Calculated properties

| Compound | Space group | System | expt. | Method | Volume [Å³/atom] |
|---|---|---|---|---|---|
| TbTiVN4 | Cmc21, No. 36 | - | - | DFT (r2SCAN) | 10.7 |
| MgHf3 | P4/nmm, No. 129 | ISPIN = 1 | - | DFT (r2SCAN) | 22.2 |
| Sr2CuNiCoFeN4 | Pccm | - | - | DFT (r2SCAN) | 12.9 |
| Mn3NiSi | P213, No. 198 | - | - | DFT (r2SCAN) | 12.7 |
| ordered Ta0.125Nb0.875Mn2Sn | Pmm2, No. 25 | - | - | DFT (r2SCAN) | 17.0 |
| ZnMoF5 | I-4 | - | - | r2SCAN+U | 14.2 |
| Ba2Sr2BeO5 | Immm | - | - | DFT (r2SCAN) | 16.4 |
| Ga2TiO2 | C2221, No. 20 | - | - | DFT (r2SCAN) | 14.4 |
| W3N5 | Cm | - | - | DFT (r2SCAN) | 10.4 |
| Cu2Zn3S4 | P-4m2, No. 115 | - | - | r2SCAN+rVV10 | 17.6 |
| NiWSiO6 | I41/amd, No. 141 | - | - | r2SCAN+U | 10.9 |
| Rh2Si2Se | P21, No. 4 | - | - | r2SCAN+rVV10 | 15.7 |
| LiBO2 | Cc, No. 9 | - | LiBO2 (P21/c): volume 9.26 Å³/atom (diffraction) | DFT (r2SCAN) | 7.2 |
| Ni2MoSe5 | P-6m2 | - | - | r2SCAN+rVV10 | 19.0 |
| monoclinic N2O4 | - | - | volume 13.54 Å³/atom (228 K, diffraction) | rev-vdW-DF2 | 13.3 |
| BaTiN2 | P4/nmm, No. 129 | - | - | DFT (r2SCAN) | 16.0 |